DFT-r2SCAN gives half-Heusler TiCoSb an average volume per atom of 16.7 Å³/atom.
spline MEAM (force field) gives body-centered cubic Ta (+1% (001) biaxial strain) an average volume per atom of 18.5 Å³/atom. As measured, unstrained Ta (Im-3m) has a volume of 18.01 Å³/atom (diffraction).
DFT (LDA) predicts that Ag1 In1 Ni2 in Fm-3m has an average volume per atom of 13.7 Å³/atom.
CHGNet 0.3.0 (machine-learned potential) gives PtCoO2 in R-3m (+1.5% biaxial strain in the (0001) plane) an average volume per atom of 10.9 Å³/atom.
DFT-r2SCAN predicts that Ti4Al2CN in P-3m1 has an average volume per atom of 13.5 Å³/atom.
DFT (LDA) gives Cu2MoRu in P4/mmm an average volume per atom of 12.6 Å³/atom.
GFN1-xTB (tight binding) gives Al4 As3 Sb1 in P3m1 an average volume per atom of 22.6 Å³/atom.
TPSS predicts that rock-salt CaTe in Fm-3m has an average volume per atom of 32.6 Å³/atom. In the lab, it shows a volume of 31.93 Å³/atom (diffraction).